We ran r2SCAN+rVV10 on Tl₂MnSiSe₄ (I4̄2m) (remark: doubtful) and found that its hole conductivity effective mass (directional harmonic mean) is 0.749 m_0.
When Pt₄NiCuGa₂ (P4/mmm) is calculated with DFT-PBEsol (remark: without LO-TO splitting), the highest phonon wavenumber at q = 0 (without LO–TO splitting) is 230 cm-1.
We ran WC on LiAgCrO₄ (I4̄) and found that its mean atomic volume is 14.4 Å³/atom.
When SiSn (P3̄m1) (-1% uniaxial strain parallel to [112̄0]) is calculated with DFT-PBEsol (remark: doubtful: the gap is so narrow that the bands may be crossed or inverted), the calculated band gap is 0.14 eV.
When NpSn₃ (P4/mmm) ((100) in-plane biaxial strain of +0.5%) is calculated with DFT-PBEsol, the calculated band gap is 0.00 eV. Experiment gives unstrained NpSn3 (Pm-3m) a band gap of 0 eV (a metal, no gap).
We ran mBJ on Rb₂PdH₆ (Fm3̄m) ((001) in-plane biaxial strain of +1%) (remark: doubtful) and found that its hole conductivity effective mass (directional harmonic mean) is 4.956 m_0.
We ran DFT-PBEsol on Pb₂NiF₆ (P3̄m1) and found that its E_form is -2.06 eV per atom.
When C₂H₄N₂O₂ (P2₁/c) (under 1.5 GPa) is calculated with DFT (LDA), the CBM effective mass is 1.32 m_0.
When triclinic Ag₂Mo₂O₇ ((100) in-plane biaxial strain of +1%) is calculated with DFT-HSE06, the calculated band gap is 3.45 eV. As measured, unstrained Ag2Mo2O7 (P-1) has a band gap of 2.63 eV (diffuse reflectance).
When FePd₂Se₂ (Ibam) is calculated with DFT-PBEsol, the mean atomic volume is 15.3 Å³/atom.
When Sr₂MgO₂I₂ (C2/m) ((001) in-plane biaxial strain of +1%) is calculated with PET-OMat-S (machine-learned potential), the strain energy per atom is 1.277 meV per atom and the half-trace of the in-plane stress tensor (compression negative) is 0.795 GPa.
We ran DFT-PBEsol on LaCu₂BiS₄ (P2/m) and found that its mean atomic volume is 19.9 Å³/atom.
We ran HSE06+D3 on SiNH₆F (R3m) (under 1 GPa) and found that its calculated E_g (direct) is 6.592 eV and its median energy of optical transitions is 12.07 eV.
When PbGe₃ (P4̄m2) (cell parameters taken from SnGe₃) is calculated with PET-OMat-S (machine-learned potential) (remark: without LO-TO splitting), the highest phonon wavenumber at q = 0 (without LO–TO splitting) is 250 cm-1.
We ran DFT-r2SCAN on Ba₃Ge₄ (Cmmm) ((001) in-plane biaxial strain of -0.5%) and found that its mean atomic volume is 31.3 Å³/atom. In experiments on unstrained Ba3Ge4 (Cmmm), the volume is 31.12 Å³/atom (diffraction).
We ran HSEsol on IrCoAl₂ (P4/mmm) and found that its net magnetization is 0.10 μB per atom.
We ran PBEsol+D3(BJ) on C16H8F6O6S2 (P-1) (at 1.5 GPa) and found that its calculated band gap is 1.88 eV.
We ran GAM on BaLi2Pd (Cmcm) and found that its mean density of states in a window of roughly ±0.2 eV centred on E_F is 0.474 states/eV per atom.
When Sc5Sb4S (Immm) (-2.4% uniaxial strain along [010]) is calculated with DFT-r2SCAN, the maximum first-shell Sb–neighbour separation r_max is 2.956 Å and the average Poisson strain is 0.318 %.
We ran DFT-PBEsol on Ba2MnGa2O6 (R-3m) and found that its CBM effective mass is 0.20 m_0.
We ran PET-OMat-S (machine-learned potential) on HfZnPd6 (P4/mmm) and found that its mean atomic volume is 15.6 Å³/atom.
We ran DFT-PBEsol on Co₃AgCu₄ (Cm) (sheared by +1.12% between the [100] and [010] axes) and found that its net magnetization is 0.60 μB per atom.
We ran MEAM (force field) on Co3Ni (R-3m) (+3% biaxial strain in the (0001) plane, other dimensions held) and found that its strain energy per atom is 26.76 meV per atom and its half-trace of the in-plane stress tensor (compression negative) is 11.99 GPa.
When rutile MoO2 (P42/mnm) is calculated with DFT-r2SCAN (remark: doubtful: the cells may differ in a second way, such as a distortion that only some of them made, so their differences needn't come from the stated change), the net magnetization is 0.67 μB per atom.